Computed values

With MACE-MPA-0 (machine-learned potential), we obtain for L21 MnCo₂Si an atomic volume of 11 A^3/atom. As measured, it has a volume of 11.09 Å³/atom (diffraction). Calculations on Th₂N₂Se [P3̄m1, #164] with r2SCAN meta-GGA yield an atomic volume of 20 A^3/atom. Calculations on Mg₃RuRh₂Sn₃ [P6̄2m, #189] with PET-OMat-S (machine-learned potential) yield a ΔE_f of -0.4 eV per atom. With BLYP, we obtain for Ta₃Se₄ [P6₃/m, #176] a density of states N(E) averaged over approximately E_F ± 0.4 eV of 0.406 states/eV per atom. With HSE06 hybrid DFT, we obtain for CaAg₂GeS₂Se₂ [C2, #5] an a-axis lattice constant of 10.27 Å, a lattice parameter b of 7.270 Å, a lattice parameter c of 6.902 Å, a volumetric mass density of 4.724 g/cm3, a mean nearest-neighbour (NN) spacing of 2.408 Å and an average distance d_avg from Ag to the 2 nearest atoms of 2.518 Å. With HISS, we obtain for a Tl-for-In substitution in In₂Ga₃AlSb₆ [P4̄m2, #115] (25% Tl doping) a computed largest gap near E_F of 0.878 eV and a computed gap between the highest occupied and lowest unoccupied levels of 0.878 eV. Calculations on Sc2Ag2Cr3WO16 [P-4m2] with HSE06 hybrid DFT yield a ΔE_f of -1.8 eV per atom. With DFT (PBEsol), we obtain for Pb₅Sn₃Te₈ [Cmmm, #65] a computed gap between the highest occupied and lowest unoccupied levels of 0.000 eV. Calculations on ZrNbNiP [P2₁/m, #11] with HSE06 hybrid DFT yield a computed bandgap energy of 0.0 eV. Calculations on a neutral Sc-on-Zr antisite in Sc₄ZrCu₅ [P4/mmm, #123] (calculated in a cell of 40 atoms) with r2SCAN meta-GGA yield a density of states N(E) averaged over approximately E_F ± 0.4 eV of 0.791 states/eV per atom. With DFT (PBEsol), we obtain for YZrCoNiAl [Pmm2, #25] a density of states N(E) averaged over approximately E_F ± 0.4 eV of 0.940 states/eV per atom. With optPBE-vdW, we obtain for a neutral Mg monovacancy in CaMg₄Ag₂ [P4₂/mnm, #136] (calculated in a cell of 28 atoms) a density of states N(E) averaged over approximately E_F ± 0.4 eV of 0.438 states/eV per atom. With r2SCAN meta-GGA, we obtain for SrCuSb [P6₃/mmc, #194] a volumetric mass density of 5.787 g/cm3, a mean nearest-neighbour (NN) spacing of 2.877 Å and an average distance d_avg from Sb to the 3 nearest atoms of 2.603 Å. With r2SCAN+D3(BJ), we obtain for a sheet of PtPd₂Te₃Se₃ [R3, #146] (1 monolayer) (remark: doubtful) a CBM depth below vacuum of 4.2 eV. With HSE06 hybrid DFT, we obtain for the Pb₂CdSeTe₂ (100) surface [C2/m, #12] (film thickness 13.0 Å) a computed lowest direct bandgap of 1.569 eV. Calculations on the Au₂Pd₃Sn₂ (001) surface [C2/m, #12] (film thickness 13.0 Å) with r2SCAN+SOC (remark: doubtful: it includes the strain energy of another functional's geometry) yield a γ_surf of 0.9 J m⁻². Calculations on a (100) film of ZrTiAg (thickness ≈ 9 Å) with DFT-LDA yield a vacuum work function of 3.3 eV. Calculations on the (100) surface of V2Pd5 [C2/c] (12.1 Å film) with SevenNet-0 (machine-learned potential) yield a γ_surf of 1.5 J m⁻². Calculations on a neutral Sc monovacancy in ScNiAl [P31m, #157] (calculated in a cell of 27 atoms) with r2SCAN+rVV10 yield a density of states N(E) averaged over approximately E_F ± 0.4 eV of 0.647 states/eV per atom. With DFT (PBEsol), we obtain for a neutral Sb monovacancy in Ti₄N₂PSb [P6̄m2, #187] (32-atom cell, chemical potentials of the pure elements) a formation enthalpy of 1.0 eV. With HSE06 hybrid DFT, we obtain for CaLa2Se4 [P2/m] a computed largest gap near E_F of 2.035 eV and a computed gap between the highest occupied and lowest unoccupied levels of 2.035 eV. With DFT (PBEsol), we obtain for CrMo₂Co₅ [Cmmm, #65] a total magnetic moment per atom of 0.1 Bohr magnetons per atom. With r2SCAN+SOC, we obtain for Au substituting for Zn (site 3 of 3) in Ca2PdZn4Si3 [P-4m2] (1 in 12) a density of states N(E) averaged over approximately E_F ± 0.4 eV of 0.298 states/eV per atom. With r2SCAN meta-GGA, we obtain for a neutral Y vacancy in YMnGe [Pnma] (24-atom cell) a density of states N(E) averaged over approximately E_F ± 0.4 eV of 0.539 states/eV per atom, a DOS spin polarization near E_F of 4.72 %, a net spin magnetisation per cell of 1.141 Bohr magnetons and a maximum atom-resolved spin moment of 4.059 Bohr magnetons. Calculations on Li2BaCd2Ge2 [R-3m] with r2SCAN-L (remark: doubtful: it includes the strain energy of another functional's geometry) yield a ΔE_f of -0.5 eV per atom. With HSE06 hybrid DFT, we obtain for S substituting for P in CuIn3P2Te2 [P-4m2] (1 in 8) a computed largest gap near E_F of 0.508 eV and a computed gap between the highest occupied and lowest unoccupied levels of 0.000 eV. With r2SCAN meta-GGA, we obtain for Ni substituting for Ta in θ-TaN [P-6m2] (1 in 18) an a-axis lattice constant of 2.935 Å, a lattice parameter c of 2.867 Å, an average bond length at the dopant site (6 nearest neighbors) of 2.319 Å and a relative change in volume per atom of -0.656 %. Calculations on RhNi₄ [I4/m, #87] with r2SCAN meta-GGA yield a ΔE_f of 0.0 eV per atom. With r2SCAN meta-GGA, we obtain for a neutral Al-on-Cr antisite (site 1 of 4) in Zr3Cr8Al [P3m1] (36-atom cell) a mean outward displacement of first-shell atoms from the defect site of 0.064 Å and a maximum host-atom displacement of 0.082 Å. Calculations on TaVMoC₂ [R3m, #160] with r2SCAN meta-GGA yield an a-axis lattice constant of 3.042 Å and a lattice parameter c of 21.41 Å. Calculations on a Ga-for-Sn substitution in Be₂Sn₂P₃As [C2, #5] (1 of 8 replaced) with HSE06 hybrid DFT (remark: doubtful: it includes the strain energy of another functional's geometry) yield a substitution energy of 0.2 eV. With vdW-DF3-opt1, we obtain for Rh₂ZnIn₂ [P4/mbm, #127] (remark: doubtful: it includes the strain energy of another functional's geometry) a ΔE_f of -0.4 eV per atom.